Calculated properties

Experimentally, BN (F-43m) has a highest zone-centre phonon of 1056 cm⁻¹ (zinc blende (cubic), Raman scattering). Within GFN1-xTB (tight binding), cubic BN in F-43m (remark: without LO-TO splitting) is found to have a highest phonon wavenumber at q = 0 (without LO–TO splitting) of 1007 cm⁻¹.
trigonal ordered CdS0.5Se0.5 in P3m1 was studied in MACE-MPA-0+D3(BJ) (machine-learned potential) (remark: without LO-TO splitting), where its highest phonon wavenumber at q = 0 (without LO–TO splitting) equals 255 cm⁻¹.
Within CHGNet 0.3.0 (machine-learned potential), NiAs-type CuSn (remark: without LO-TO splitting) is found to have a highest phonon wavenumber at q = 0 (without LO–TO splitting) of 193 cm⁻¹.
Within PET-OMat-S (machine-learned potential), tetragonal TiAlN2 in P4/mmm (remark: without LO-TO splitting) is found to have a highest phonon wavenumber at q = 0 (without LO–TO splitting) of 583 cm⁻¹.
Within DFT (PBE), tetragonal KSn2Cl5 in I4/mcm (remark: without LO-TO splitting) is found to have a highest phonon wavenumber at q = 0 (without LO–TO splitting) of 247 cm⁻¹.
Within MACE-MPA-0 (machine-learned potential), Pb2HfSnO6 in P4/mmm (remark: without LO-TO splitting) is found to have a highest phonon wavenumber at q = 0 (without LO–TO splitting) of 753 cm⁻¹.
Ge3Si in C2/m was studied in r2SCAN meta-GGA (remark: without LO-TO splitting), where its highest phonon wavenumber at q = 0 (without LO–TO splitting) equals 469 cm⁻¹.
Within GFN1-xTB (tight binding), AlGa3P4 in P-43m (+3% biaxial strain in the (001) plane, other dimensions held) (remark: without LO-TO splitting) is found to have a highest phonon wavenumber at q = 0 (without LO–TO splitting) of 321 cm⁻¹.
Fe4Co3 in R-3m was studied in EAM (force field) (remark: without LO-TO splitting), where its highest phonon wavenumber at q = 0 (without LO–TO splitting) equals 285 cm⁻¹.
Within PET-OMat-S (machine-learned potential), Mn2OSe in R-3m (remark: without LO-TO splitting) is found to have a highest phonon wavenumber at q = 0 (without LO–TO splitting) of 288 cm⁻¹.
Within MACE-MPA-0 (machine-learned potential), hexagonal CdGeAs4C2 in P-6m2 (remark: without LO-TO splitting) is found to have a highest phonon wavenumber at q = 0 (without LO–TO splitting) of 385 cm⁻¹.
An isolated sheet of WTeSe was studied in DFT (PBEsol) (remark: without LO-TO splitting), where its highest phonon wavenumber at q = 0 (without LO–TO splitting) equals 292 cm⁻¹.
tetragonal ordered Cd0.5Zn0.5S in P-4m2 (uniaxial strain ε = -3% along [100]) was studied in Stillinger-Weber (force field) (remark: without LO-TO splitting), where its highest phonon wavenumber at q = 0 (without LO–TO splitting) equals 457 cm⁻¹.
rhombohedral NiZnTe2 in R3m was studied in SevenNet-0 (machine-learned potential) (remark: without LO-TO splitting), where its highest phonon wavenumber at q = 0 (without LO–TO splitting) equals 176 cm⁻¹.
hexagonal SnS in P63mc (using the PbS cell parameters) was studied in DFT-LDA (remark: without LO-TO splitting), where its highest phonon wavenumber at q = 0 (without LO–TO splitting) equals 245 cm⁻¹.
monoclinic ordered Zr0.5Ti0.5I4 in P2 was studied in PET-OMAD-S+D3(BJ) (machine-learned potential) (remark: without LO-TO splitting), where its highest phonon wavenumber at q = 0 (without LO–TO splitting) equals 264 cm⁻¹.
Within MACE-MPA-0 (machine-learned potential), rhombohedral Li3Ca3CdPb in R-3m (remark: without LO-TO splitting) is found to have a highest phonon wavenumber at q = 0 (without LO–TO splitting) of 264 cm⁻¹.
tetragonal Al2CoCu in P4/mmm was studied in DFT (PBEsol) (remark: without LO-TO splitting), where its highest phonon wavenumber at q = 0 (without LO–TO splitting) equals 363 cm⁻¹.
hcp Cu in P63/mmc was studied in DFT (PBEsol) (remark: without LO-TO splitting), where its highest phonon wavenumber at q = 0 (without LO–TO splitting) equals 256 cm⁻¹.
Within EAM (force field), rhombohedral Ti3Mo3Cu7 in R3m (remark: without LO-TO splitting) is found to have a highest phonon wavenumber at q = 0 (without LO–TO splitting) of 355 cm⁻¹.
Within SevenNet-0 (machine-learned potential), MgCdZn2Te4 in Cm (remark: without LO-TO splitting) is found to have a highest phonon wavenumber at q = 0 (without LO–TO splitting) of 255 cm⁻¹.
Within SevenNet-l3i5+D3(BJ) (machine-learned potential), orthorhombic K2Na2GeSe4 in Fddd (remark: without LO-TO splitting) is found to have a highest phonon wavenumber at q = 0 (without LO–TO splitting) of 276 cm⁻¹.
tetragonal SrMgOsO4 in I4mm was studied in MACE-MPA-0 (machine-learned potential) (remark: without LO-TO splitting), where its highest phonon wavenumber at q = 0 (without LO–TO splitting) equals 829 cm⁻¹.
trigonal MgZnPI in P3m1 (+1.6% (0001) biaxial strain, out-of-plane dimension fixed) was studied in DFT (PBEsol) (remark: without LO-TO splitting), where its highest phonon wavenumber at q = 0 (without LO–TO splitting) equals 366 cm⁻¹.
Within SevenNet-l3i5 (machine-learned potential), LaYAl2O6 in P4/mmm (+0.8% uniaxial strain along [001]) (remark: without LO-TO splitting) is found to have a highest phonon wavenumber at q = 0 (without LO–TO splitting) of 751 cm⁻¹.
In the lab, unstrained ZnO (P63mc) shows a highest zone-centre phonon of 551.7 cm⁻¹ (single crystal, 10 K, inelastic neutron scattering). Within DFT (PBEsol), zinc-blende ZnO ((111)-plane biaxial strain: +3%) (remark: without LO-TO splitting) is found to have a highest phonon wavenumber at q = 0 (without LO–TO splitting) of 363 cm⁻¹.
Within GFN1-xTB (tight binding), tetragonal Si2CGe in P-4m2 (remark: without LO-TO splitting) is found to have a highest phonon wavenumber at q = 0 (without LO–TO splitting) of 491 cm⁻¹.
Within SevenNet-l3i5+D3(BJ) (machine-learned potential), BaCl2 in P-62m (-1.5% uniaxial strain along [11-20]) (remark: without LO-TO splitting) is found to have a highest phonon wavenumber at q = 0 (without LO–TO splitting) of 221 cm⁻¹.
Within PET-MAD-S 1.6 (machine-learned potential), rhombohedral Hf2Nb2VC5 in R3m (remark: without LO-TO splitting) is found to have a highest phonon wavenumber at q = 0 (without LO–TO splitting) of 681 cm⁻¹.
Within Stillinger-Weber (force field), trigonal Zn3SeTe2 in P3m1 (remark: without LO-TO splitting) is found to have a highest phonon wavenumber at q = 0 (without LO–TO splitting) of 310 cm⁻¹.
tetragonal CoAl3 in P4/mmm (under uniaxial strain of +2.4% in the [100] direction, other dimensions fixed) was studied in PET-OMat-S (machine-learned potential) (remark: without LO-TO splitting), where its highest phonon wavenumber at q = 0 (without LO–TO splitting) equals 284 cm⁻¹.
Experiment gives Zr0.5Ti0.5O2 (alloy, Pbcn) at ambient pressure a highest zone-centre phonon of 799 cm⁻¹ (Raman spectroscopy). Within PET-MAD-S 1.6 (machine-learned potential), tetragonal ordered Zr0.5Ti0.5O2 in P-4m2 (at p = 3 GPa) (remark: without LO-TO splitting) is found to have a highest phonon wavenumber at q = 0 (without LO–TO splitting) of 695 cm⁻¹.